| compound | space group | case | observed | method | remark | result |
|---|---|---|---|---|---|---|
| tetragonal SrTiO3 | I4/mcm | - | band gap 3.2 eV (single crystal, 4.2 K, spectroscopic ellipsometry) | ωB97X | - | calculated widest gap near the Fermi level 8.297 eV; calculated gap between filled and empty levels 8.297 eV |
| In₄GaPAs₄ | Cm, monoclinic | neutral O interstitial, 30-atom cell | - | MS1 | - | calculated widest gap near the Fermi level 0.292 eV; calculated gap between filled and empty levels 0.292 eV |
| ZrSeTe | - | neutral Te-on-Se antisite in a sheet, 48-atom cell | - | HSE12 | - | calculated widest gap near the Fermi level 0.596 eV; calculated gap between filled and empty levels 0.596 eV |
| La2W3O12 | C2/c | - | - | HISS | - | calculated widest gap near the Fermi level 6.192 eV; calculated gap between filled and empty levels 6.192 eV |
| ordered CdS₀.₆Se₀.₄ | C2, monoclinic | - | - | DD-r²SCANH | - | calculated widest gap near the Fermi level 2.238 eV; calculated gap between filled and empty levels 2.238 eV |
| ordered SnS₁.₅Te₀.₅ | - | neutral S-site vacancy (site 1 of 2) in a sheet, 36-atom cell | - | GGA-PBEsol | doubtful | calculated widest gap near the Fermi level 0.300 eV |
| FePO₄ | C222₁, orthorhombic | Al replacing Fe, 1 in 4 | - | DD-RSH-CAM | not the ground state | calculated widest gap near the Fermi level 7.869 eV; calculated gap between filled and empty levels 7.869 eV; net spin moment of the cell 15 μB; largest spin moment on one atom 4.317 μB |
| lithium niobium oxide (Li₂NbO₃) | C2/m, monoclinic | Sb replacing Nb, 1 in 6 | - | DD-r²SCANH | doubtful | calculated widest gap near the Fermi level 2.462 eV |
| yttrium manganese selenide (Y₂MnSe₄) | I4₁/amd, tetragonal | S replacing Se, 1 in 16 | - | HSE | - | calculated widest gap near the Fermi level 1.680 eV; calculated gap between filled and empty levels 1.680 eV; net spin moment of the cell 20 μB; largest spin moment on one atom 4.594 μB |
| Hf₄ZrS₅Se₅ | Cm, monoclinic | - | - | rVV10 | - | calculated widest gap near the Fermi level 0.653 eV; calculated gap between filled and empty levels 0.653 eV |
| eulytine-type Bi₄Ge₃O₁₂ | - | Si replacing Ge, 1 in 6 | undoped Bi4Ge3O12 (eulytite, I-43d): band gap 4.1 eV (298 K, approximate value) | HISS | - | calculated widest gap near the Fermi level 5.770 eV; calculated gap between filled and empty levels 5.770 eV |
| lanthanum copper oxide (LaCuO₂) | P6₃/mmc, hexagonal | - | - | HSE | - | calculated widest gap near the Fermi level 3.888 eV; calculated gap between filled and empty levels 3.888 eV |
| Na₂BiSbO₄ | C2, monoclinic | - | - | HSE | - | calculated widest gap near the Fermi level 2.029 eV; calculated gap between filled and empty levels 2.029 eV |
| ordered AlP₀.₈Sb₀.₂ | Cm, monoclinic | Zn replacing Al (site 5 of 5), 1 in 25 | - | HSE | - | calculated widest gap near the Fermi level 0.742 eV; calculated gap between filled and empty levels 0.000 eV |
| yttrium thallium gallium iodide (YTl₂GaI₆) | R3, rhombohedral | neutral Y antisite on the Tl site (site 1 of 2), 30-atom cell | - | HSE | - | calculated widest gap near the Fermi level 1.912 eV; calculated gap between filled and empty levels 1.183 eV; net spin moment of the cell 2 μB; largest spin moment on one atom 0.419 μB |
| MgPb₂S₂Se | P3m1, trigonal | neutral S-site vacancy (next to 3 Mg and 3 Pb), 24-atom cell | - | HISS+SOC | - | calculated widest gap near the Fermi level 0.418 eV; calculated gap between filled and empty levels 0.418 eV |